| formula | space group | functional | static k value | measured |
|---|---|---|---|---|
| TeO3 | R-3c, no. 167 | HSE06 hybrid DFT | 11.9 | - |
| ZnCoSi2O6 | C2/c, no. 15 | r2SCAN+U, with HSE06's ε∞ | 7.3 | - |
| AgZnGaS3 | Cm, no. 8 | r2SCAN meta-GGA | 9.0 | - |
| Sr3Al2O6 | P21, no. 4 | HSE06 hybrid DFT | 12.2 | - |
| SnS2 | Fd-3m, no. 227 | r2SCAN+rVV10 | 12.5 | SnS2 (P-3m1): static permittivity 17.8 (in the basal plane) |
| rhombohedral Al4C3 | - | HSE06 hybrid DFT | 15.8 | - |
| CaGa2Se4 | Fddd, no. 70 | r2SCANh | 11.1 | - |
| CuScAs2O7 | C2, no. 5 | r2SCAN meta-GGA | 13.0 | - |
| SrGa2S4 | Fddd, no. 70 | r2SCANh | 8.5 | static permittivity 14 (orthorhombic) |
| NdScO3 | Pnma | PBE0 | 23.1 | static permittivity 27 (polycrystal, 298 K) |
| Hf3GeO8 | I-42m, no. 121 | r2SCAN meta-GGA | 22.2 | - |
| Ni2V4O9 | Cc | HSE06 hybrid DFT | 19.1 | - |
| BaMo3O10 | P21/c, no. 14 | r2SCAN+U | 22.5 | - |